Calculated properties

ordered Hf<sub>0.625</sub>Zr<sub>0.375</sub>C (space group P3m1, trigonal), neutral V<sub>C</sub> defect (site 8 of 8), 48-atom cell by rev-vdW-DF2 => density of states N(E) averaged over approximately E<sub>F</sub> ± 0.4 eV 0.228 states/eV per atom
La2 Mg5 Y1 (space group C2/m, monoclinic), Zr<sub>Y</sub> defect, 1 in 4 by DFT (PBEsol) => density of states N(E) averaged over approximately E<sub>F</sub> ± 0.4 eV 0.859 states/eV per atom
Ba4 In2 Zn1 (space group I4/mmm, tetragonal), Ga<sub>Zn</sub> defect, 1 in 4 by HSE06 hybrid DFT => density of states N(E) averaged over approximately E<sub>F</sub> ± 0.4 eV 0.777 states/eV per atom
Al1 Cu1 Ti6 (space group P-6m2, hexagonal) by HSEsol => density of states N(E) averaged over approximately E<sub>F</sub> ± 0.4 eV 0.918 states/eV per atom
Al1 Ga2 Zr1 (space group I-4m2, tetragonal) by DFT-LDA => density of states N(E) averaged over approximately E<sub>F</sub> ± 0.4 eV 0.311 states/eV per atom
L10 FePt by WC => density of states N(E) averaged over approximately E<sub>F</sub> ± 0.4 eV 0.785 states/eV per atom, electron spin polarization in an energy window around E<sub>F</sub> -26.01 %, maximum local spin moment 2.844 Bohr magnetons; vs observed: ordered moment = 2.8 μB (for Fe, by neutron diffraction, on a bulk sample)
ordered Sn<sub>0.125</sub>Ge<sub>0.625</sub>Si<sub>0.25</sub> (space group P3m1, trigonal), As<sub>Si</sub> defect (site 3 of 4), 25% As by PBEsol+SOC => density of states N(E) averaged over approximately E<sub>F</sub> ± 0.4 eV 0.191 states/eV per atom
B6 Ce5 Fe2 (space group R-3m, rhombohedral), neutral V<sub>Ce</sub> defect (14-fold site), 52-atom cell by BEEF-vdW (remark: doubtful: this method may have relaxed the cell to another structure than the given one) => density of states N(E) averaged over approximately E<sub>F</sub> ± 0.4 eV 1.318 states/eV per atom
K3TiTa2O9 (space group P-3m1), neutral Ta vacancy, 30-atom cell by r2SCAN+rVV10 (remark: doubtful: the cell, or its vacuum, may be too small for this result) => density of states N(E) averaged over approximately E<sub>F</sub> ± 0.4 eV 0.355 states/eV per atom
ScTi3Fe8 (space group R3m), Al substituting for Fe (site 1 of 4), 1 in 24 by MS-B86bl (remark: doubtful) => density of states N(E) averaged over approximately E<sub>F</sub> ± 0.4 eV 0.731 states/eV per atom, electron spin polarization in an energy window around E<sub>F</sub> -13.34 %, total spin magnetic moment of the cell 35.2 Bohr magnetons, maximum local spin moment 2.231 Bohr magnetons
ZrTiNbN3 (space group C2/c) by HSE12 => density of states N(E) averaged over approximately E<sub>F</sub> ± 0.4 eV 0.298 states/eV per atom
Pd1 Ti1 Zn2 (space group F-43m, cubic) by HSE03 => density of states N(E) averaged over approximately E<sub>F</sub> ± 0.4 eV 0.409 states/eV per atom
Ca2 Pt4 Sn3 Zn1 (space group C222, orthorhombic), In<sub>Sn</sub> defect (4-fold site), 1 in 9 by r2SCAN meta-GGA (remark: doubtful: it relaxed to a cell whose proportions differ from the given one's by over 8%) => density of states N(E) averaged over approximately E<sub>F</sub> ± 0.4 eV 0.466 states/eV per atom
Ca1 Cu11 Si1 (space group P-1, triclinic) by r2SCAN meta-GGA => density of states N(E) averaged over approximately E<sub>F</sub> ± 0.4 eV 0.305 states/eV per atom
N3 Nb2 V1 (space group R32, rhombohedral), neutral vanadium antisite on the niobium site, 24-atom cell by LAK => density of states N(E) averaged over approximately E<sub>F</sub> ± 0.4 eV 0.149 states/eV per atom
Ag1 Ga4 Ir3 La2 (space group P-4m2, tetragonal), neutral V<sub>Ir</sub> defect (5-fold site), 30-atom cell by HSE06 hybrid DFT => density of states N(E) averaged over approximately E<sub>F</sub> ± 0.4 eV 0.543 states/eV per atom